DFT results

1. Ti3Ta3C4Si2 [P3m1], +3% biaxial strain in the (10-10) plane: DFT (PBEsol) density of states within about 0.4 eV of the Fermi energy 0.385 states/eV per atom, energy relative to the unstrained structure 25.19 meV/atom, average in-plane stress (σxx + σyy)/2 (tensile > 0) 10.66 GPa
2. zirconium silicon sulfide [P4/nmm, tetragonal]: DFT (PBE) V/N 17.1 Å^3/atom [experiment: volume = 16.95 Å³/atom (diffraction)]